Comparing methods with experiment: lattice constant c

Ho7Co4InGe12 (P4/m). Calculations give 4.192 Å with PBE. Measurements give 4.154 Å (293 K, diffraction).

Ba2GdNbO6 double perovskite (I4/m). Calculations give 8.561 Å with r2SCAN, 8.455 Å with LDA and 8.542 Å with HSE06. Experiment gives 8.511 Å (tetragonal) and 8.52 Å (diffraction).

SrGa2 (P6/mmm). Calculations give 4.778 Å with PBE, 4.79 Å with r2SCAN and 4.707 Å with PBEsol. Measurements give 4.732 Å (AlB2 type) and 4.736 Å (AlB2 type).

CsMn2P2 (I4/mmm). Calculations give 14.8 Å with PBE and 14.47 Å with PBEsol. Measurements give 14.215 Å (diffraction).